When silica [C2] is calculated with r2SCAN+rVV10, the volume is 14.7 Å^3/atom. In the lab, SiO2 (P3221) shows a volume of 12.58 Å³/atom (298 K, diffraction). When TiPt₅Si [P4/mmm] is calculated with DFT-LDA, the modulus of rigidity is 114 GPa and the E is 298 GPa. We ran r²SCAN on a (210)-oriented TlBa₂NbO₆ surface [Fm3̄m] and found that its ionization potential is 5.29 eV. We ran derived from a search for surface states (r2SCAN+rVV10) on lead iodide [Cccm] (remark: may differ on a face or cut of like energy) and found that its semi-local surface gap normalised to the bulk value, E_g,surf/E_g,bulk is 100 %. We ran r²SCAN on a (001)-oriented BaCdO₂ surface [Pnma] and found that its γ_surf is 0.91 J/m². We ran GGA-PBEsol on a (114)-oriented ZrTiSi surface [I4/mmm] and found that its γ_surf is 2.25 J/m². When Ba₄LaIn₂HfO₁₀ [P4/mmm] (spin-restricted) is calculated with r²SCAN, the calculated minimum vertical gap between the valence and conduction bands is 1.53 eV. We ran r²SCAN on a (111)-oriented MgPd₂Pb surface [Fm3̄m] (remark: perhaps lowered by a distortion) and found that its γ_surf is 1.02 J/m². When ZrFeSb [F4̄3m] is calculated with r²SCAN, the modulus of rigidity is 71 GPa and the E is 176 GPa. When CuPdVO6 [P21212] is calculated with r²SCAN, the ΔH_f is -1.21 eV/atom. When Sc3Mo8N16 [P63/mmc] is calculated with r²SCAN, the modulus of rigidity is 168 GPa and the E is 424 GPa. We ran HSE on Li8Ge2TeSe7 [Pmn21] and found that its calculated E_gap is 2.69 eV. We ran HSE06+D3 on PtS2 [P-3m1] and found that its calculated E_gap is 0.70 eV. As measured, PtS2 (P-3m1) has a band gap of 0.95 eV (layer-type structure). When a (105)-oriented BaBe₂As₂ surface [I4/mmm] is calculated with r2SCAN+rVV10, the γ_surf is 0.75 J/m². When SrScHf₂N₄ [R3̄m] is calculated with GGA-PBEsol, the ΔH_f is -1.78 eV/atom. When a (112̄0)-oriented Zr₇Mo₅C₁₂ surface [P6̄2m] is calculated with r²SCAN, the γ_surf is 2.53 J/m².